Simulation summary

orthorhombic sodium ditungstate [Cmce, No. 64] was studied in PBE+D3 (remark: D3 may have made this false), where its calculated smallest valence-to-conduction band separation at the same k-point equals 3.91 eV.
CaMg2Bi2 [P-3m1] was studied in HSE06+D3, where its calculated smallest valence-to-conduction band separation at the same k-point equals 1.36 eV.
hexagonal Ba₃O₉Sb₂Zn [P6₃/mmc, No. 194] was studied in B3LYP (remark: of the electrons alone, at long wavelengths), where its index of refraction (n) equals 1.94 and its optical birefringence equals 0.0366.
monoclinic B₂O₁₀Pb₄S [P2₁/c, No. 14] was studied in DFT-HSE06, where its calculated Eg equals 4.24 eV. As measured, it has a band gap of 4.03 eV (monoclinic).
Within B3LYP, CsCl-type AgSc is found to have a cell length a of 3.463 angstrom. When it is measured, a = 3.412 Å (CsCl type, 298 K).
Within rVV10, beta-gallium oxide is found to have an elastic stiffness coefficient c33 of 300 GPa, an elastic stiffness coefficient c44 of 44.0 GPa and an elastic stiffness coefficient c66 of 86.2 GPa.
Within DFT-HSE06, chalcopyrite lithium gallium telluride is found to have a cell length a of 6.349 angstrom and a unit-cell edge length c of 11.857 angstrom. In experiments on it, a = 6.338, c = 11.701 Å (chalcopyrite, 300 K, powder XRD).
orthorhombic B₆Na₃O₁₃V [P2₁2₁2₁, No. 19] was studied in vdW-DF2, where its volume equals 11.1 Å^3/atom. When it is measured, the volume is 10.77 Å³/atom (273 K, diffraction).
PtS [P42/mmc] was studied in PBE0, where its cell length a equals 3.508 angstrom and its unit-cell edge length c equals 6.059 angstrom. When it is measured, a = 3.47, c = 6.11 Å (X-ray powder diffraction).
LaIr2 [Fd-3m] was studied in r2SCAN+rVV10, where its volume equals 18.8 Å^3/atom. Experimentally, it has a volume of 18.92 Å³/atom (diffraction).
Within DFT-PBE, cubic europium(II) fluoride [Fm3̄m, No. 225] is found to have a cell length a of 5.878 angstrom. In the lab, it shows a = 5.836 Å (fluorite).
Within revPBE, MgCu2-type NdPt₂ is found to have a heat of formation of -1.03 eV per atom. In the lab, it shows a formation enthalpy of -293.8 kJ/mol (powder, direct synthesis calorimetry).
rhombohedral P₂S₆Sn [R3, No. 146] was studied in HSEsol, where its calculated Eg equals 2.23 eV. Measurements on it find a band gap of 2.3 eV (layered rhombohedral R3, single crystal, UV-Vis-NIR transmission).
Within DFT-r2SCAN, ZnAs [Pbca] is found to have a heat of formation of -0.20 eV per atom.
Within DFT-r2SCAN, cubic europium titanate [Pm3̄m, No. 221] is found to have a heat of formation of -3.47 eV per atom.
Within PBE0, tetragonal thorium oxysulfide [P4/nmm, No. 129] is found to have a calculated smallest valence-to-conduction band separation at the same k-point of 2.69 eV. Experimentally, it has a band gap of 2.22 eV (single crystal, single-crystal optical absorption).